DFT results

We ran DFT-r2SCAN on Au$_{2}$V [Cmcm] and found that its formation energy is -0.17 eV per atom. When Ba$_{6}$Al$_{4}$B$_{14}$O$_{33}$ [P$\bar{1}$] is calculated with PBE+D3, the formation energy is -2.78 eV per atom. We ran vdW-DF2 on Sn2P2S6 [Pc] and found that its formation energy is -0.41 eV per atom. In the lab, UB4 (P4/mbm) shows a formation enthalpy of -245.7 kJ/mol, or -0.5093 eV/atom (298 K). When UB$_{4}$ [P4/mbm] is calculated with B3LYP, the formation energy is -0.64 eV per atom. Measurements on KF (Fm-3m) find a formation enthalpy of -134.46 kcal/mol (rock-salt). When carobbiite (KF) is calculated with PET-OMATPES (a learned potential that was trained on r2SCAN), at its own relaxed structure and not DFT's, the formation energy is -2.98 eV per atom. We ran DFT-HSE06 on Ba$_{4}$B$_{11}$O$_{20}$F [Cmc2$_{1}$] and found that its formation energy is -2.82 eV per atom. When NdAlGe [I41md] is calculated with revPBE+D3, the formation energy is -0.72 eV per atom. Experiment gives GaMnNi2 (Fm-3m) a formation enthalpy of -0.3089 eV/atom (298 K, direct reaction calorimetry). When GaMnNi$_{2}$ [Fm$\bar{3}$m] is calculated with PBE0, the formation energy is -0.49 eV per atom.